{"formula": "ZnPS3", "sg": "C2/m", "case": "two-dimensional crystal, 1 layer", "xc": "PBE+D3(BJ)", "average nearest-neighbor distance [Å]": 2.145, "separation of the outermost nuclei along the surface normal [Å]": 3.226, "a [Å]": 5.934}
{"formula": "CoFe4 (001)", "sg": "I4/mmm", "case": "7.0 Å film", "xc": "WC", "total magnetic moment per atom [Bohr magnetons per atom]": 2.5}
{"formula": "bcc Fe (110)", "case": "3.9 Å film", "xc": "DFT-LDA", "electronic density of states near the Fermi level (within about 0.2 eV) [states/eV per atom]": 1.413, "spin polarization near the Fermi level [%]": -20.87, "maximum atom-resolved spin moment [μB]": 2.363}
{"formula": "TaTiSi2", "sg": "P-6m2", "case": "neutral Si vacancy (V_Si), 36-atom cell", "xc": "DFT (r2SCAN)", "average nearest-neighbor outward relaxation at the defect site [Å]": -0.120, "maximum host-atom displacement Δr_max [Å]": 1.444}
{"formula": "MnCdO2", "sg": "Cm", "xc": "DFT (PBE)", "cell volume per atom [Å³/atom]": 15}
{"formula": "Co3Pt2Cu3", "sg": "P-4m2", "xc": "MACE-MPA-0 (machine-learned potential)", "incompressibility [GPa]": 173}
{"formula": "WS3", "sg": "P4/ncc", "xc": "r2SCAN+D3(BJ)", "a [Å]": 5.798, "c [Å]": 11.38, "density [g/cm³]": 4.860, "average nearest-neighbor distance [Å]": 2.188, "average layer spacing d_avg [Å]": 5.691}
{"formula": "BeI2", "sg": "C2/c", "case": "Cu substituting for Be, 1 in 10", "xc": "PBEsol0", "calculated width of the largest electronic gap close to EF [eV]": 3.483, "calculated electronic gap between occupied and empty levels [eV]": 1.584, "net spin magnetic moment per cell [μB]": 1, "maximum atom-resolved spin moment [μB]": 0.361}
{"formula": "chalcopyrite GaCuSe2", "case": "Pt replacing Cu (Pt_Cu), under +0.75% of biaxial strain in the (001) plane, 1 in 8", "xc": "DFT-LDA", "a [Å]": 5.565, "c [Å]": 10.97, "⟨dNN⟩ (dopant site, 4-fold coordination) [Å]": 2.438, "ΔV_atom/V_atom [%]": 0.986}
{"formula": "BaSr4", "sg": "R-3m", "case": "neutral Sr interstitial, 35-atom cell, Sr-rich", "xc": "SevenNet-l3i5 (machine-learned potential)", "ΔEf [eV]": 1.9}
{"formula": "famatinite (Cu3SbS4)", "xc": "DFT (r2SCAN)", "electronic density of states near the Fermi level (within about 0.4 eV) [states/eV per atom]": 0.236}
{"formula": "Al2In2AuCo", "sg": "R-3m", "xc": "PET-OMat-S (machine-learned potential)", "incompressibility [GPa]": 71}
{"formula": "AlGaYN3", "sg": "P21", "xc": "SevenNet-0 (machine-learned potential)", "arithmetic mean of the Voigt and Reuss shear moduli [GPa]": 60.61, "E_Hill [GPa]": 160.0}
{"formula": "Ti2ZrN3 (10-10)", "sg": "P-3m1", "case": "8.0 Å film", "xc": "DFT (r2SCAN)", "work function Φ [eV]": 4.0}
{"formula": "MgRbBO3", "sg": "P63/mmc", "case": "neutral Mg vacancy (V_Mg), 36-atom cell, from the pure elements", "xc": "DFT-LDA", "remark": "doubtful: it includes the strain energy of another functional's geometry", "ΔEf [eV]": 5.6}
{"formula": "NiPtGeSi", "sg": "Pmc21", "xc": "DFT (PBEsol)", "electronic density of states near the Fermi level (within about 0.2 eV) [states/eV per atom]": 0.279}
{"formula": "BiSbTe2", "sg": "P3m1", "case": "neutral Bi vacancy (V_Bi) (site 2 of 3), 36-atom cell, from the pure elements", "xc": "rVV10", "remark": "doubtful: it includes the strain energy of another functional's geometry", "ΔEf [eV]": 1.3}
{"formula": "ordered GeS0.5Te0.5", "sg": "Cm", "xc": "PET-OMat-S (machine-learned potential)", "cell volume per atom [Å³/atom]": 25}
{"formula": "rock-salt TiN", "sg": "Fm-3m", "case": "(110) surface, 4.5 Å film", "xc": "DFT (r2SCAN)", "work function Φ [eV]": 3.1, "lab value": "TiN (Fm-3m): work function 4.7 eV"}
{"formula": "monoclinic NaOH", "sg": "P21/m", "case": "(010) surface, 8.4 Å film", "xc": "DFT (PBEsol)", "distance between the top and bottom atomic planes of the slab [Å]": 7.881, "min. internuclear distance [Å]": 0.974}
{"formula": "Ni4Pt (100)", "sg": "C2/m", "case": "10.8 Å film", "xc": "EAM (force field)", "E_surf [J/m2]": 2.3}
{"formula": "alpha-cristobalite SiO2", "sg": "P41212", "xc": "Tersoff (force field)", "cell volume per atom [Å³/atom]": 15, "lab value": "volume 14.36 Å³/atom (301 K, diffraction)"}
{"formula": "Mg2SSe", "sg": "R3m", "case": "(11-20) surface, 10.3 Å film", "xc": "DFT (r2SCAN)", "valence band maximum below the vacuum level [eV]": 6.4}
{"formula": "ordered Al0.25Ga0.75P0.75As0.25", "sg": "Cm", "xc": "DFT (PBEsol)", "cell volume per atom [Å³/atom]": 21}
{"formula": "LiAlS2", "sg": "R3m", "case": "(11-20) surface, 7.6 Å film", "xc": "PBE+D3(BJ)", "valence band maximum below the vacuum level [eV]": 6.2}
{"formula": "BeLiP (100)", "sg": "P4/nmm", "case": "9.0 Å film", "xc": "PBE+D3(BJ)", "electron affinity χ [eV]": 3.1}
{"formula": "IrPdSi2", "sg": "Pmm2", "case": "Ga substituting for Si (site 4 of 6), 8.33% Ga", "xc": "DFT (r2SCAN)", "a [Å]": 2.977, "length of lattice vector b [Å]": 3.638, "c [Å]": 15.39, "⟨dNN⟩ (dopant site, 12-fold coordination) [Å]": 2.727, "ΔV_atom/V_atom [%]": 0.398}
{"formula": "HfMoN2", "sg": "P-6m2", "case": "(11-20) surface, 4.4 Å film", "xc": "SevenNet-l3i5 (machine-learned potential)", "E_surf [J/m2]": 1.9}
{"formula": "In2Te3", "sg": "R-3m", "case": "two-dimensional crystal, 3 layers", "xc": "PBE+D4", "energy of cleavage [J/m2]": 0.5}
{"formula": "ordered In0.25Ga0.75N", "sg": "P3m1", "case": "neutral H interstitial (H_i), 32-atom cell", "xc": "DFT (r2SCAN)", "maximum host-atom displacement Δr_max [Å]": 0.338}
{"formula": "PtSnZr2S8", "sg": "C2/m", "xc": "DFT (PBEsol)", "electron effective mass m* [m0]": 0.43}
{"formula": "ZnO (10-10)", "case": "11.2 Å film", "xc": "HSE06@PBE", "calculated smallest direct gap [eV]": 2.566, "lab value": "bulk ZnO (hexagonal, P63mc): band gap 3.3 eV"}